Task: estimate the DFT-PBEsol result for PdCo2NiSi8 in C2/m.
Answer: mean atomic volume 13.3 Å3/atom

Task: estimate the DFT-PBE result for MnFeCo3Pd3 in P4mm ((001) biaxial strain, ε = +1.6%).
Answer: mean atomic volume 13.4 Å3/atom

Task: estimate the DFT-PBE result for Al3P2As in P3m1 (-0.75% strain applied along the [1-100] axis).
Answer: mean atomic volume 21.6 Å3/atom

Q: What does DFT (LDA) give for ZnAlPS in R3m?
A: The mean atomic volume is 19.3 Å3/atom.

Task: estimate the DFT-r2SCAN result for PtHgIn in P3m1 (ordering with P3m1 symmetry, 33% of pairs unlike).
Answer: mean atomic volume 22.2 Å3/atom

Q: What does DFT (LDA) give for ordered Ga0.5Al0.5Sb in P-4m2?
A: The mean atomic volume is 28.3 Å3/atom.

Task: estimate the MACE-MPA-0 (machine-learned potential) result for Ni3Au3Sn2 in Pm ((001) biaxial strain, ε = -0.5%).
Answer: mean atomic volume 16.2 Å3/atom

Task: estimate the DFT-PBE result for Co2Pd2GeSi3 in Pm.
Answer: mean atomic volume 13.8 Å3/atom

Q: What does DFT-PBEsol give for Ti2Ag in I4/mmm (pressurized to 3 GPa)?
A: The mean atomic volume is 16.2 Å3/atom.

Q: What does DFT-PBEsol give for ordered Sc0.5In0.5N in R-3m (-4.5% strain applied along the [0001] axis)?
A: The mean atomic volume is 11.5 Å3/atom.

Q: What does DFT-PBE give for Nb2CSi in R-3m?
A: The mean atomic volume is 14.3 Å3/atom.

Task: estimate the r2SCAN+D3(BJ) result for cubic GaP ((001) biaxial strain, ε = +2.4%).
Answer: mean atomic volume 20.8 Å3/atom
As measured, unstrained GaP (F-43m) has a volume of 20.24 Å³/atom (diffraction).